In the lab, TiNI (Pmmn) shows a volume of 20.68 Å³/atom (diffraction). We ran r²SCAN on alpha-TiNI (Pmmn) and found that its volume is 21.7 Å³ per atom.
We ran r²SCAN on alpha-VNaO3 and found that its electronic permittivity is 3.17, its lowest optical vibration is 61 cm⁻¹, its highest vibration at Γ, with the longitudinal shift is 1027 cm⁻¹ and its polar coupling factor 1/ε∞ − 1/ε0 is 0.165.
We ran HSE on ThPN3 (Pm-3m) and found that its theoretical band gap is 0.00 eV.
When Ru6Sc7N2 (I4/mmm) is calculated with r2SCAN+rVV10, the formation energy is -0.84 eV per atom.
When PbSb2Te4 (R-3m) is calculated with HSE, the theoretical least direct gap is 0.41 eV.
We ran r²SCAN on KBiS2O8 (P-3) (remark: without LO-TO splitting) and found that its highest zone-center phonon is 1278 cm⁻¹.
We ran HSE on NbRbS3 (P6_3mc) and found that its theoretical band gap is 0.88 eV.
When LiSH (Ama2) is calculated with r²SCAN (remark: without LO-TO splitting), the highest zone-center phonon is 2659 cm⁻¹.
We ran HSE06+D3 on Hg4AgTe4I (Cm) and found that its magnetic moment is 0.00 μB per atom.
As measured, Sr2Sb (I4/mmm) has a volume of 36.29 Å³/atom (diffraction). When Sr2Sb (I4/mmm) is calculated with r²SCAN, the volume is 37.8 Å³ per atom.
We ran r²SCAN on AuMn2H (I-4m2) and found that its magnetic moment is 0.00 μB per atom.
We ran r2SCAN+rVV10 on K3NbWO7 (Pnnm) and found that its density is 5.00 g/cm³, its energy above competing phases is 21 meV/atom and its cohesive energy is 5.71 eV/atom.
When V3Rh (R-3m) is calculated with r2SCAN+rVV10, the density is 7.83 g/cm³, the cohesive energy is 5.22 eV/atom and the states at Fermi level is 1.121 per eV per atom.
Experimentally, ZrO2 (baddeleyite, P21/c) has a formation enthalpy of -1100.6 kJ/mol, or -3.8023 eV/atom. We ran r²SCAN on ZrO2 (Pnma) and found that its formation energy is -3.71 eV per atom.
When RhRbAs (P4/nmm) is calculated with r2SCAN+rVV10, the lowest plasma frequency of any direction is 1.08 eV, the highest plasma frequency of any direction is 3.45 eV, the root-mean-square Fermi velocity is 4.12 10⁵ m/s, the resistivity times mean free path is 25.6 10⁻¹⁶ Ω m², the resistivity times mean free path, along the best axis is 18.0 10⁻¹⁶ Ω m² and the resistivity times mean free path, along the worst axis is 163.8 10⁻¹⁶ Ω m².
When AuRa2Sb (Fm-3m) is calculated with r²SCAN, the density is 8.39 g/cm³, the energy above competing phases is 6 meV/atom and the cohesive energy is 3.23 eV/atom.
Experimentally, Ni2ZrSi2 (I4/mmm) has a volume of 13.61 Å³/atom (diffraction). We ran r²SCAN on Ni2ZrSi2 (I4/mmm) and found that its volume is 13.6 Å³ per atom.
We ran r²SCAN on PtYP (P-6m2) and found that its formation energy is -1.52 eV per atom.
When thortveitite-type Sc2Ge2O7 (C2/m) is calculated with r²SCAN, the density is 4.20 g/cm³, the energy above competing phases is 10 meV/atom and the cohesive energy is 6.01 eV/atom.
We ran r²SCAN on ThHfCN4 (Cmcm) and found that its magnetic moment is 0.00 μB per atom.
We ran optB86b-vdW on BiAgSBr2 (Cmcm) and found that its density is 6.52 g/cm³.
When epsilon-InSe is calculated with r2SCAN+rVV10, the mean mass of the heavier carrier is 0.30 mₑ.
In the lab, HgCr2O4 (Fd-3m) shows a volume of 11.53 Å³/atom (293 K, diffraction). When HgCr2O4 (Fd-3m) is calculated with r2SCAN+U, the volume is 11.8 Å³ per atom.
We ran HSE on AlTl3F6 (I4/mmm) and found that its volume is 18.9 Å³ per atom.